Calculated properties

Formula & Space group & System & Functional & Result & experiment \\
\hline
L12 VPt3 & - & +2% equibiaxial strain in (001) & CHGNet 0.3.0 (machine-learned potential) & V/N 15.2 Å³ per atom & unstrained VPt3 (Pm-3m): volume 14.49 Å³/atom (diffraction) \\
W3Pb & Pm-3n & same cell size and shape as W3Ge & PBEsol & isotropic Poisson ratio (VRH) 0.341; longitudinal sound speed in the polycrystalline material 5.361 km s⁻¹; aggregate shear-wave velocity V_S 2.635 km s⁻¹; elastic-constant Debye temperature T_D 356.1 K & - \\
Ba3Sr2CaO6 & C2 & - & DD-RSH-CAM & calculated band gap 5.22 eV & - \\
ZrSnPt3Se10 & P3m1 & - & optB88-vdW & D(E) averaged from about 0.4 eV below to about 0.4 eV above E_F 0.190 states/eV per atom & - \\